Calculated properties

GW (G0W0@PBEsol) run on hexagonal La2O3 [P-3m1], -2% uniaxial strain along [0001] finished: calculated energy band gap = 5.34 eV; vs observed: unstrained La2O3 (P-3m1): band gap = 5.4 eV
GW (G0W0@PBE) run on Ca3NP [Pm-3m] finished: calculated energy band gap = 1.36 eV
PBE+rVV10L run on MgInAlO4 [R3m], under uniaxial strain of +2% in the [1-100] direction, other dimensions fixed finished: calculated energy band gap = 2.28 eV
PBE run on Li2PbNAs [P4/mmm], ε_biax = -1% in the (001) plane finished: calculated energy band gap = 0.00 eV
PBEsol run on Ge4S5Se3 [Cm] finished: calculated energy band gap = 0.00 eV
PBE0 run on K3OCl [Pm-3m] finished: calculated energy band gap = 3.08 eV
PBE0@PBE run on Ge2SSe [Pmn2_1], ε_biax = -1.5% in the (010) plane finished: calculated energy band gap = 1.57 eV; vs observed: unstrained Ge2SSe (alloy, Pnma): band gap = 1.28 eV (optical absorption)
PBEsol run on HfTiTaN3 [P3m1] finished: calculated energy band gap = 0.00 eV
r2SCAN run on TaVO5 [P2_1/m], pressurized to 10 GPa finished: calculated energy band gap = 1.92 eV
HSE06 run on tin dioxide (SnO2) [P4_2/mnm], with the lattice vectors of WO2 finished: calculated energy band gap = 3.40 eV; vs observed: unstrained SnO2 (P42/mnm): band gap = 3.6 eV (bulk)
B3LYP run on CuGaSiO4 [I212121], at 3 GPa finished: calculated energy band gap = 2.53 eV
LDA run on Ge2BiSbS5 [Cm] finished: calculated energy band gap = 0.32 eV